{"compound": "Ga3AlAs4", "space_group": "P3m1, #156", "system": "neutral Al-on-Ga antisite (site 1 of 3), 32-atom cell", "method": "r2SCAN0", "theoretical largest spacing between adjacent energy levels near the Fermi level [eV]": 2.477, "theoretical highest occupied to lowest unoccupied eigenvalue gap [eV]": 2.477, "experiment": "Ga0.75Al0.25As (alloy, F-43m): band gap 1.81 eV (film, 300 K, direct, reflectivity)"}
{"compound": "SnGe5N8", "space_group": "Pm, #6", "system": "neutral missing Ge atom (site 4 of 5), 28-atom cell", "method": "r2SCAN meta-GGA", "remark": "doubtful", "maximum site-projected spin moment [μ_B]": 0.654}
{"compound": "rock salt GaN", "system": "(001) surface, 12.7 Å film", "method": "GGA-PBE", "E_vac − E_VBM [eV]": 4.68, "experiment": "GaN (P63mc): ionisation energy 7.5 eV (p-type; sum of electron affinity and band gap)"}
{"compound": "Zn2SeTe", "space_group": "P3m1, #156", "system": "(11-20) surface, 4.1 Å film", "method": "PBEsol+U", "remark": "doubtful: it includes the strain energy of another functional's geometry", "surface energy [J m⁻²]": 0.28}
{"compound": "SnSi2Ge3", "space_group": "P3m1", "system": "neutral Sn vacancy, 24-atom cell, from the pure elements", "method": "DFT-LDA", "remark": "doubtful: it includes the strain energy of another functional's geometry", "E_form [eV]": 2.01}
{"compound": "Ta4NbN5", "space_group": "P-6m2, #187", "system": "neutral missing Ta atom (site 1 of 2), 40-atom cell, from the pure elements", "method": "PET-OMAD-S (machine-learned potential)", "E_form [eV]": 2.79}
{"compound": "AuPdZn2", "space_group": "Fm-3m", "system": "(110) surface, 8.8 Å film", "method": "GGA-PBEsol", "remark": "doubtful", "density of states N(E) averaged over approximately EF ± 0.2 eV [states/eV per atom]": 0.382}
{"compound": "Sn2Ge4Te3Se3", "space_group": "Cm", "method": "r2SCAN meta-GGA", "mh* (harmonic average over directions) [m₀]": 0.060}
{"compound": "Zr2Ti3N5", "space_group": "C2/m, #12", "system": "(001) surface, 4.9 Å film", "method": "GGA-PBEsol", "E_vac − EF [eV]": 2.35}
{"compound": "SnGeSe2", "space_group": "P21/m, #11", "system": "freestanding sheet, 1 layer", "method": "DFT-LDA", "E_vac − E_VBM [eV]": 4.74}
{"compound": "sulvanite-type Cu3TaSe4", "space_group": "P-43m", "method": "DFT-LDA", "theoretical largest spacing between adjacent energy levels near the Fermi level [eV]": 1.545, "theoretical highest occupied to lowest unoccupied eigenvalue gap [eV]": 1.545, "experiment": "band gap 2.43 eV (powder, optical absorption)"}
{"compound": "Cu2Al3", "space_group": "P-3m1, #164", "system": "(0001) surface, 5.0 Å film", "method": "DFT-LDA", "E_vac − EF [eV]": 4.50}
{"compound": "ThCr2Si2-type LaIr2Si2", "system": "(100) surface, 4.1 Å film", "method": "vdW-DF-cx", "remark": "doubtful: it includes the strain energy of another functional's geometry", "surface energy [J m⁻²]": 2.29}
{"compound": "In2SbCl", "space_group": "P-6m2, #187", "system": "freestanding sheet, 3 layers", "method": "r2SCAN meta-GGA", "remark": "doubtful", "E_vac − EF [eV]": 3.43}
{"compound": "HAlSe2", "space_group": "Pnma", "system": "neutral Se vacancy (3-fold site), 32-atom cell, from the pure elements", "method": "r2SCAN meta-GGA", "remark": "doubtful: it includes the strain energy of another functional's geometry", "E_form [eV]": 1.07}
{"compound": "KO3Br", "space_group": "R3m, #160", "system": "Ba atom occupying a K lattice site, 14.3% Ba", "method": "GGA-PBEsol", "theoretical largest spacing between adjacent energy levels near the Fermi level [eV]": 3.172, "theoretical highest occupied to lowest unoccupied eigenvalue gap [eV]": 0.000}